First-principles data

Crystal & Case & observed & Method & Theoretical Eg [eV] \\
\hline
alpha-Li₂O & structure from r2SCAN relaxation & band gap 8.0 eV & HSE06 with spin-orbit coupling & 6.64 \\